DFT results

epsilon-Ag3Sn [Pmmn], (100) surface, 4.8 Å film / PBE+D3 (remark: doubtful: it includes the strain energy of another functional's geometry) / specific surface energy: 1.05 J m⁻²
VHfO$_4$ [No. 109], (110) slab, 7.1 Å thick / GGA-PBE (remark: doubtful: the gap is so narrow that the bands may be crossed or inverted) / calculated VBM–CBM gap: 0.07 eV
Nb$_2$ScLaO$_8$ [No. 8] / GGA-PBEsol / formation energy from the elements: -3.14 eV/atom
Ti$_2$HfN$_3$ [No. 139] / GGA-PBEsol / lattice constant a: 3.060 angstrom / cell length c: 12.99 angstrom / volumetric mass density: 8.639 g cm⁻³ / mean distance to the closest neighbouring atom: 2.088 angstrom / smallest interatomic separation: 2.050 angstrom
SC16 GaAs [Pa-3], (110) surface, 9.7 Å film / HSE06 hybrid DFT / calculated VBM–CBM gap: 0.93 eV; vs experiment: GaAs (phase not stated): band gap = 1.5 eV (single crystal, (110) face, n-type, tunneling gap at clean surface region, scanning tunneling spectroscopy)
MnSSe [P2/m], sheet, 2 layers / rev-vdW-DF2 / electronic DOS in a window of about ±0.2 eV centered on the Fermi energy: 0.462 states/eV per atom / spin polarization around the Fermi energy: -36.34 % / largest local magnetic moment (spin contribution): 2.691 μB
LiFe6Ge4 [R-3m], (0001) surface, 19.1 Å film / GGA-PBEsol / specific surface energy: 1.75 J m⁻²
epsilon-tantalum(III) nitride [No. 189] / revPBE (remark: doubtful: it includes the strain energy of another functional's geometry) / formation energy from the elements: -0.99 eV/atom; vs experiment: TaN (phase not stated): formation enthalpy = -252.3 kJ/mol, or -1.307 eV/atom (298 K)
BiCuSCl$_2$ [No. 63], I substitutional on S, 1 in every 6 substituted / PBEsol+D3(BJ) (remark: doubtful: it includes the strain energy of another functional's geometry) / substitution energy: 0.98 eV
TiHfPb$_2$O$_6$ [No. 99], neutral O-site vacancy (next to 1 Ti), 40-atom supercell / GGA-PBEsol / average outward movement of the atoms coordinating the defect site: 0.353 angstrom / max. displacement of host atoms: 0.353 angstrom
YAgCs$_2$Cl$_6$ [No. 225], Ba substitutional on Y, 1 in every 4 substituted / GGA-PBEsol / substitution energy: 2.13 eV
CsCl-type cobalt monosilicide [No. 221], (110) slab, 11.7 Å thick / GGA-PBE / work function φ: 4.84 eV; vs experiment: CoSi (P213): work function = 4.87 eV (polycrystal)
AuRbS [No. 63], (100) slab, 13.2 Å thick / PW91 (remark: doubtful: it includes the strain energy of another functional's geometry) / specific surface energy: 0.15 J m⁻²
GaInTe$_2$ [No. 187], neutral In-site vacancy, 32-atom supercell, referenced to the pure elements / PBE+D4 (remark: doubtful: it includes the strain energy of another functional's geometry) / ΔE$_f$: 1.85 eV
NiSi2 [Fm-3m], (111) surface, 15.6 Å film / r2SCAN meta-GGA / specific surface energy: 1.13 J m⁻²
fluorite-type CoSi2 [Fm-3m], (311) surface, 4.8 Å film / GGA-PBEsol / calculated VBM–CBM gap: 0.00 eV
marcasite-type ruthenium diphosphide, (100) slab, 10.2 Å thick / CHGNet 0.3.0 (machine-learned potential) / specific surface energy: 1.09 J m⁻²
wurtzite aluminium nitride, neutral native Al interstitial, 48-atom supercell / r2SCAN meta-GGA / max. displacement of host atoms: 0.906 angstrom
Sn$_3$CuAu$_2$ [No. 167], (11$\bar{2}$0) slab, 7.4 Å thick / GGA-PBEsol / work function φ: 4.29 eV
caesium tetrachloromercurate [No. 4] / PET-OMat-S (machine-learned potential) / cell volume per atom: 40.9 Å³/atom; vs experiment: Cs2HgCl4 (Pnma): volume = 35.14 Å³/atom (diffraction)
B1 zirconium(III) nitride / GGA-PBEsol / Poisson's ratio (Voigt–Reuss–Hill average): 0.250 / longitudinal acoustic velocity (polycrystalline average): 8.107 km s⁻¹ / polycrystalline transverse sound velocity: 4.680 km s⁻¹ / θ$_D$ from elastic constants: 679.6 K; vs experiment: Poisson's ratio = 0.25, Debye temperature = 515 K (calorimetric)
ZnSiCS, (11$\bar{2}$0) thin film, ~8 Å thick, indexed on the ordered crystal's axes, outermost S replaced by Se / HSE06@PBE / calculated VBM–CBM gap: 1.70 eV
LiNbO3-type lithium metatantalate, (11$\bar{2}$0) slab, 7.7 Å thick / GGA-PBEsol / specific surface energy: 1.46 J m⁻²
Zn$_2$Mg$_3$O$_5$ [No. 71] / HSE06@PBE / calculated VBM–CBM gap: 4.27 eV
CoMnEuAs$_2$ [No. 119], (100) slab, 3.9 Å thick / GGA-PBEsol (remark: doubtful) / electronic DOS in a window of about ±0.2 eV centered on the Fermi energy: 1.020 states/eV per atom / spin polarization around the Fermi energy: 72.82 % / largest local magnetic moment (spin contribution): 6.649 μB
TiY$_7$N$_8$ [No. 42], two dopants in close proximity / r2SCAN meta-GGA / calculated max. energy gap near E$_F$: 0.558 eV / calculated E$_{LUMO}$ − E$_{HOMO}$: 0.000 eV
GaRhTh [No. 157], neutral Ga-on-Rh antisite defect (next to 3 Ga and 6 Th), 27-atom supercell, referenced to the pure elements / GGA-PBEsol / ΔE$_f$: 1.20 eV
Ge$_3$Si$_3$N$_8$ [No. 146], neutral N-site vacancy (next to 2 Ge and 1 Si), 28-atom supercell, referenced to the pure elements / GGA-PBEsol (remark: doubtful: it includes the strain energy of another functional's geometry) / ΔE$_f$: 3.26 eV
Li$_4$SiCPN$_3$ [No. 38] / vdW-DF-cx / average electron effective mass: 0.59 mₑ
ZnCdO$_2$ [No. 25], neutral Cd-site vacancy, (100) biaxial strain ε = +1% (indexed on the ordered crystal's axes), 32 atoms per cell, elemental reference states / DFT-LDA (remark: doubtful: it includes the strain energy of another functional's geometry) / ΔE$_f$: 5.37 eV
GeSi2N4 [P21/m], (010) surface, 7.4 Å film / GGA-PBEsol / ionisation energy: 5.89 eV
zinc(II) sulfate [No. 82], (100) slab, 5.0 Å thick / HSE06@PBE / calculated minimum direct band gap: 6.185 eV